DFT results

DFT (r2SCAN) run on fluorite-type LuH2 (Fm-3m) finished: volume per atom = 10 Å3/atom [experiment: volume = 10.62 Å³/atom (diffraction)]